Computed values

Formula	Space group	Case	lab value	Theory	Remark	Result
GaFeMo	I4mm	uniaxial strain ε = +3.6% along [001]	-	PBEsol	doubtful	mean density of states in a window of roughly ±0.2 eV centred on EF 0.741 states/eV per atom; mean magnitude of the group velocity on the Fermi surface 2.987 10⁵ m/s; total energy per atom referenced to zero strain 5.286 meV/atom; uniaxial normal stress (compression negative) 3.845 GPa
Sr2ZrTiO6	P4/mmm	-	-	PBEsol	-	average volume per atom 13 Å³ per atom
alpha-WO₃	P4/nmm	(001)-plane biaxial strain: +1.6%, cell clamped out of plane	unstrained WO3 (phase not stated): band gap = 2.8 eV (orthorhombic)	HSE06@PBE	-	theoretical band-gap energy 2.2 eV
TmSb	Fm-3m	-	volume = 28.14 Å³/atom (diffraction)	PET-OMat-S (machine-learned potential)	-	average volume per atom 29 Å³ per atom
LaRu2P2	I4/mmm	-	-	RPBE	-	mean density of states in a window of roughly ±0.2 eV centred on EF 0.560 states/eV per atom
Ga₆La	Pm3̄m	-	-	r²SCAN	doubtful: the average over energy may be far from the value at the Fermi level itself, and can even change the other way	mean density of states in a window of roughly ±0.2 eV centred on EF 1.744 states/eV per atom
MnTa₃S₆	P6₃/mcm	-	MnTa3S6 (P6322): band gap = 0 eV (metallic, no gap)	r2SCAN+rVV10	-	theoretical band-gap energy 0.0 eV
HfAu2	I4/mmm	-	a = 3.52 Å (MoSi2 type)	PBEsol	-	mass density 17.74 g/cm^3; avg. NN distance rNN 2.870 angstrom; cell length a 3.519 angstrom; unit-cell parameter c 8.651 angstrom; average of the 10 shortest interatomic distances from the Hf site 2.879 angstrom
Sr2TiSnO6	I4/m	+2% uniaxial strain along [001]	-	PET-OMAD-S (machine-learned potential)	-	average volume per atom 13 Å³ per atom
Al₂CoRu	P4/mmm	shear strain of +6.75% between the [110] and [001] directions	-	PBEsol	-	lowest zone-center optical phonon frequency (negative if imaginary) 179.8 cm-1
Cs3NbO8	I-42m	-	-	PBEsol	-	electron effective mass m* 1.70 mₑ
SnGeO4	P2/c	+2% biaxial strain in the (001) plane, other dimensions held	-	WC	-	total energy per atom referenced to zero strain 11.26 meV/atom; average in-plane stress (tensile positive) 7.785 GPa
GaInAs₂	P4̄m2	lattice fixed to that of InGaP₂	-	SevenNet-l3i5+D3(BJ) (machine-learned potential)	without LO-TO splitting	maximum zone-center phonon frequency (no LO-TO splitting) 260 cm-1
RbYOSe	Pmm2	-	-	PBE	-	lowest zone-center optical phonon frequency (negative if imaginary) 45.23 cm-1
HgZnSeTe	P3m1	-	-	Stillinger-Weber (force field)	without LO-TO splitting	maximum zone-center phonon frequency (no LO-TO splitting) 306 cm-1
TiPt2NiSi4	Pm	+0.8% biaxial strain in the (010) plane	-	PET-OMat-S (machine-learned potential)	-	average volume per atom 15 Å³ per atom